First-principles data

1. rhombohedral IrCo3Si4 (No. 146): RPBE (remark: doubtful: it includes the strain energy of another functional's geometry) ΔHf -0.50 eV atom⁻¹
2. tetragonal HgZn2PAs (No. 99): PBEsol calculated band gap 0.00 eV
3. Na2AgI3 (P-3m1), +1.6% biaxial strain in the (0001) plane: SevenNet-0 (machine-learned potential) mean atomic volume 33.3 A^3/atom
4. monoclinic GeSi7 (No. 12), -1.5% biaxial strain in the (010) plane: r²SCAN length of lattice vector a 24.94 Å, b 3.895 Å, lattice constant c 6.594 Å, theoretical density 2.803 g/cm³, average nearest-neighbor distance ⟨dNN⟩ 2.333 Å, shortest bond length from Ge to its first coordination sphere 2.368 Å
5. tetragonal TaTiCN (No. 123): r²SCAN mean atomic volume 10.4 A^3/atom
6. rhombohedral GeSi3 (No. 160): r²SCAN ΔHf 0.01 eV atom⁻¹
7. alpha-Si3N4 (No. 159), +1.6% uniaxial strain along [0001]: PBEsol mean atomic volume 10.6 A^3/atom [measured: unstrained Si3N4 (P31c): volume 10.49 Å³/atom (diffraction)]
8. Mo3ReS8 (Pmm2): optB88-vdW density of states within about 0.4 eV of the Fermi energy 0.241 states/eV per atom
9. rhombohedral Sr3ScCoO6 (No. 167): r²SCAN maximum local spin moment 0.000 μB
10. orthorhombic Co3Au3Al2 (No. 69): PBEsol density of states within about 0.2 eV of the Fermi energy 0.879 states/eV per atom, spin polarization near the Fermi level -73.45 %, maximum local spin moment 1.212 μB
11. orthorhombic ZnSnPAs (No. 24): LDA mean atomic volume 23.4 A^3/atom
12. trigonal Re4S5SeTe2 (No. 156), at 2 GPa: PBE+D3(BJ) density of states within about 0.4 eV of the Fermi energy 0.666 states/eV per atom, spin polarization near the Fermi level 2.60 %